DFT results

When CsCl-type iron monoaluminide is calculated with RPBE, the density of states within about 0.2 eV of the Fermi level is 1.153 states/eV per atom, the mean Fermi velocity is 2.939 10⁵ m/s, the spin polarisation near the Fermi level is -78.16 % and the largest spin moment on one atom is 0.770 μB. Experimentally, FeAl (Pm-3m) has an ordered moment of 0 μB (for Fe). When IrCuAl6 [P-6m2] (at 2.5 GPa) is calculated with RPBE, the volume is 15.6 Å³ per atom. We ran PET-MAD-S 1.6 (machine-learned potential) on ScAl3N4 [Pm-3m] and found that its lowest optical phonon at the zone centre (negative if imaginary) is 275.5 cm⁻¹. When GdMn2F8 [I-42m, no. 121] is calculated with PBE+U, the calculated gap between filled and empty bands at the mesh's k-points, which can be wider than the band gap (0 if under 0.1 eV) is 0.00 eV. We ran DFT-r2SCAN on omeiite (OsAs2) and found that its bulk modulus is 182 GPa. When SiC (silicon carbide) [Pmma, no. 51] is calculated with DFT-PBEsol, the density of states within about 0.2 eV of the Fermi level is 0.218 states/eV per atom and the mean Fermi velocity is 7.517 10⁵ m/s. When Ba2PbSnO6 [P4/mmm, no. 123] is calculated with DFT-PBE (remark: doubtful), the density of states within about 0.2 eV of the Fermi level is 0.107 states/eV per atom. When Pd2Au2In3Sn [Amm2, no. 38] (+1.2% uniaxial strain along [001]) is calculated with DFT-PBEsol, the volume is 19.5 Å³ per atom. We ran RPBE on TlNaI2 [P4/mmm, no. 123] and found that its mean electron effective mass is 0.28 electron masses. We ran PET-OMat-S (machine-learned potential) on RbLaMnO3 [Imm2, no. 44] (at 2 GPa) (remark: doubtful: it relaxed to a cell whose proportions differ from the given one's by over 8%) and found that its volume is 16.4 Å³ per atom. We ran DFT-PBEsol on ScIn2AlN4 [P3m1] and found that its density is 5.342 g/cm³, its mean distance to the nearest neighbour is 2.036 Å, its lattice constant a is 3.427 Å, its lattice constant c is 10.93 Å and its mean distance from the Al site to its 4 nearest neighbours is 2.000 Å. We ran DFT-r2SCAN on MgLa2GeO6 [P4/mmm] and found that its mean electron effective mass is 0.54 electron masses. We ran vdW-DF-cx on Cr3GaO [Pm-3m, no. 221] (at 10 GPa) and found that its volume is 10.6 Å³ per atom. We ran GFN1-xTB (tight binding) on SiGe [Pmma] (-1.2% biaxial strain in the (100) plane) and found that its energy relative to the unstrained cell is 3.097 meV/atom and its mean in-plane stress, positive in tension is -1.792 GPa. When KYTi2O6 [I-42m, no. 121] is calculated with AM05, the mean electron effective mass is 1.12 electron masses. When BaSrSn [Imm2] is calculated with MACE-MPA-0 (machine-learned potential), the lowest optical phonon at the zone centre (negative if imaginary) is 31.29 cm⁻¹. We ran DFT-PBEsol on alpha-lithium gallium oxide (-1.2% uniaxial strain along [11-20]) and found that its energy relative to the unstrained cell is 1.274 meV/atom and its uniaxial stress, positive in tension is -3.539 GPa. When ZrTi3O8 [Pm, no. 6] is calculated with DFT-PBE (remark: doubtful: it includes the strain energy of another functional's geometry), the formation energy is -3.09 eV per atom. When InGaAl2Sb4 [Pmm2, no. 25] is calculated with PET-OMAD-S (machine-learned potential), the shear modulus (Hill average) is 24.74 GPa and the Young's modulus (Hill average) is 63.35 GPa. We ran MS2 on SnGe [P63mc] (remark: doubtful) and found that its density of states within about 0.2 eV of the Fermi level is 0.023 states/eV per atom. When Zn2STe [P-4m2] is calculated with GW (G0W0 from PBE), the calculated band gap is 1.56 eV. In the lab, ZnS0.5Te0.5 (alloy) shows a band gap of 2.36 eV. When WMoO6 [Pm, no. 6] (-3% biaxial strain in the (001) plane) is calculated with rVV10, the mean in-plane stress, positive in tension is -9.351 GPa. When Pb3ZrSn2O9 [Pmm2, no. 25] (-0.5% biaxial strain in the (001) plane) is calculated with DFT-PBEsol (remark: doubtful), the hole mass (harmonic mean over directions) is 0.735 m_e. When BaHgF4 [R-3m, no. 166] is calculated with PET-OMat-S (machine-learned potential), the volume is 17.8 Å³ per atom. When WSeTe [P63mc] (+1% uniaxial strain along [11-20]) is calculated with TASK (remark: doubtful), the mean electron effective mass is 0.45 electron masses. When β-iron monoboride [Pnma, no. 62] (no spin) is calculated with DFT (LDA) (remark: doubtful: it includes the strain energy of another functional's geometry), the energy relative to the ferromagnetic start is 70.86 meV per Fe atom. When wurtzite cadmium sulphide [P6_3mc, no. 186] is calculated with DFT-PBEsol (remark: without LO-TO splitting), the highest zone-center phonon frequency is 298 cm⁻¹. In experiments on CdS (F-43m), the highest zone-centre phonon is 246 cm⁻¹ (film, 4.1 nm, 100 K, in situ resonant Raman). We ran r²SCAN+D3(BJ)-ATM on HfSnO4 [Pmma] (-4.5% biaxial strain in the (100) plane) and found that its volume is 19.1 Å³ per atom. We ran DFT-PBE on ZnMn2O4 (zinc manganite) [Imma, no. 74] (-1% biaxial strain in the (001) plane) and found that its net magnetic moment is 0.29 μB per atom. When KNaH4N2 [Pm, no. 6] (at 1.5 GPa) is calculated with DFT (LDA) (remark: doubtful), the hole mass (harmonic mean over directions) is 1.052 m_e. We ran r²SCAN+rVV10 on InGa3Se4 [P3m1, no. 156] (+2.4% uniaxial strain along [11-20]) and found that its energy relative to the unstrained cell is 3.642 meV/atom and its uniaxial stress, positive in tension is 1.858 GPa. We ran PBE+rVV10L on Rb3CuO2 [R-3c, no. 167] (+1.5% shear strain between [0001] and [11-20]) and found that its calculated smallest direct gap is 1.359 eV.